Computed values

With PET-OMat-S (machine-learned potential), we obtain for tetragonal MgBeHg<sub>2</sub>Te<sub>4</sub> (space group I-42m, No. 121) a volume of 32.1 Å³ per atom.
Calculations on tetragonal YCuOS (space group P4/nmm, No. 129) (at 5 GPa) with r²SCAN yield a volume of 14.5 Å³ per atom.
With PBEsol+DMFT, we obtain for tetragonal Na<sub>2</sub>RuClBr<sub>5</sub> (space group I4mm, No. 107) a largest lasting moment of a d shell in the paramagnet of 1.715 μB and a largest instantaneous moment of a d shell of 2.119 μB.
Calculations on cubic NbIr<sub>3</sub> (space group Pm-3m, No. 221) with r²SCAN yield a lattice constant a of 3.904 Å, a density of 18.69 g/cm³ and a mean distance to the nearest neighbour of 2.760 Å. Measurements on it find a = 3.893 Å (diffraction) and a density of 18.8 g/cm³ (L12).